Simulation summary

| Crystal | Space group | Case | Method | Calculated direct band gap [eV] | observed |
|---|---|---|---|---|---|
| zinc-blende ZnSe | - | ε_biax = -4.5% in the (001) plane, all other strains zero | HSE06@PBE | 2.493 | unstrained ZnSe (zincblende, F-43m): band gap 2.67 eV |
| Lu2Ge2O5 | P-3m1 | - | DFT-PBEsol | 0.925 | - |
| AlGa2P3 | P3m1, trigonal | +1.2% [1-100] uniaxial strain | DFT-PBEsol | 1.749 | - |
| periclase (magnesia) | - | under uniaxial strain of +3% in the [111] direction, other dimensions fixed | PBEsol+D3(BJ) | 4.299 | unstrained MgO (Fm-3m): band gap 7.8 eV |